Calculated properties

We ran PBE on LiH (space group Fm-3m) (+1% uniaxial strain along [111]) and found that its energy relative to the unstrained cell is 0.181 meV/atom and its uniaxial stress, positive in tension is 1.007 GPa.
We ran PBEsol on CGe3 (space group No. 115) and found that its lowest optical phonon at the zone centre (negative if imaginary) is 57.72 cm⁻¹.
Experimentally, BiFeO3 (R3c) at ambient pressure has a volume of 12.36 Å³/atom (296 K, diffraction). When rhombohedral BiFeO3 (space group R3c) (at 2.5 GPa) is calculated with PET-OMat-S (machine-learned potential), the volume is 12.6 Å³/atom.
We ran TPSS on AgAu2 (space group No. 71) (-4.5% biaxial strain in the (001) plane, other dimensions held) and found that its density of states within about 0.2 eV of the Fermi level is 0.257 states/eV per atom and its mean Fermi velocity is 12.36 10⁵ m/s.
We ran r²SCAN on LiNiGa2 (space group Fm-3m) and found that its formation energy is -0.39 eV/atom.
In the lab, GaP (F-43m) shows a smallest direct gap of 2.8 eV (zincblende, 0 K). We ran GW (G0W0@PBE) on GaP and found that its calculated smallest direct gap is 2.446 eV.
We ran SevenNet-0 (machine-learned potential) on CoNi3Si8 (space group Pm-3m) (-0.5% biaxial strain in the (001) plane) and found that its energy relative to the unstrained cell is 0.111 meV/atom and its mean in-plane stress, positive in tension is -0.281 GPa.
Measurements on Si0.5Ge0.5 (alloy, amorphous) find an optical gap of 1.45 eV (film, hydrogenated a-Si,Ge:H, about 50 at.% Ge, glow discharge, Tauc plot). When GeSi (space group No. 8) is calculated with GFN1-xTB (tight binding), the calculated band gap is 0.32 eV.
When Fe3Ni4Pd3Pt2 (space group No. 10) is calculated with PET-OMat-S (machine-learned potential), the formation energy is -0.12 eV/atom.
When TiHfCN (space group P4/mmm) (+0.8% uniaxial strain along [001]) is calculated with r²SCAN, the density of states within about 0.2 eV of the Fermi level is 0.299 states/eV per atom, the mean Fermi velocity is 6.617 10⁵ m/s, the energy relative to the unstrained cell is 1.243 meV/atom and the uniaxial stress, positive in tension is 4.284 GPa.
When CdZn9 (space group No. 38) is calculated with r²SCAN (remark: doubtful: the k-mesh, or the interpolation on it, may be too coarse), the density of states within about 0.2 eV of the Fermi level is 0.223 states/eV per atom.
We ran r²SCAN on C2MoV (space group No. 123) (on the lattice of VNbC2) and found that its density of states within about 0.2 eV of the Fermi level is 0.599 states/eV per atom and its mean Fermi velocity is 5.201 10⁵ m/s.
We ran PBEsol on rutile O2V (-1.6% biaxial strain in the (100) plane) and found that its magnetic moment is 0.31 μB/atom.
When Li2N2Sn (space group No. 164) (+0.5% uniaxial strain along [0001]) is calculated with TPSS, the volume is 10.2 Å³/atom.
We ran rigid-ion Morse (force field) on hexagonal BaO3Ti (space group No. 194) and found that its lowest optical phonon at the zone centre (negative if imaginary) is 69.02 cm⁻¹.
We ran PBEsol on Al12CuRu (space group No. 38) (at 5 GPa) and found that its volume is 14.9 Å³/atom.
When InP (+1.2% biaxial strain in the (001) plane) is calculated with PBEsol, the lowest optical phonon at the zone centre (negative if imaginary) is 290.2 cm⁻¹.
We ran PBE on CsO6Sn2Y (space group No. 123) and found that its hole mass (harmonic mean over directions) is 1.753 m_e.
We ran HSE06@PBE on a 2D sheet of GeS (+1.5% biaxial strain in its plane) and found that its calculated smallest direct gap is 2.755 eV.
When β-CdH2O2 (+1% biaxial strain in the (0001) plane) is calculated with MACE-MPA-0+D3(BJ) (machine-learned potential), the energy relative to the unstrained cell is 0.900 meV/atom and the mean in-plane stress, positive in tension is 1.420 GPa.
When GeO4Si (space group No. 216) (on the lattice of ZrSiO4) is calculated with PBEsol (remark: without LO-TO splitting), the highest zone-center phonon is 800 cm-1.
When NiPbTh (space group No. 189) is calculated with r2SCAN+rVV10, the formation energy is -0.40 eV/atom.
We ran PBE on GaNiZn2 (space group No. 123) (remark: without LO-TO splitting) and found that its highest zone-center phonon is 216 cm-1.
In experiments on HfO2 (Fm-3m) at ambient pressure, the volume is 11.15 Å³/atom (diffraction). When cubic HfO2 (space group Fm-3m) (at 8 GPa) is calculated with PBEsol, the volume is 10.3 Å³/atom.
Measurements on unstrained O5Ta2 (Pmmm) find a volume of 12.73 Å³/atom (diffraction). We ran SevenNet-l3i5 (machine-learned potential) on O5Ta2 (space group No. 65) (+1.6% uniaxial strain along [010]) and found that its volume is 14.2 Å³/atom.
We ran PBEsol on ZrSi5C6 (space group P3m1) and found that its volume is 11.2 Å³/atom.
We ran PBEsol on CGe3Si4 (space group No. 215) (+3% uniaxial strain along [111]) and found that its density of states within about 0.2 eV of the Fermi level is 0.078 states/eV per atom, its energy relative to the unstrained cell is 8.991 meV/atom and its uniaxial stress, positive in tension is 5.290 GPa.
We ran r²SCAN on AuCs2I6Y (space group No. 123) and found that its volume is 45.9 Å³/atom.
When NiPtSi2Ti2 (space group No. 11) (+2.25% shear strain between [100] and [010]) is calculated with PBEsol, the calculated band gap is 0.00 eV.
When LaNbO7Y2 (space group No. 63) is calculated with PBE, the formation energy is -3.38 eV/atom.
We ran PET-OMAD-S (machine-learned potential) on Al3As7Ga3In (space group No. 8) (remark: without LO-TO splitting) and found that its highest zone-center phonon is 358 cm-1.
When Ba3Fe2O8Ti (space group No. 40) is calculated with PBE+U, the formation energy is -2.76 eV/atom.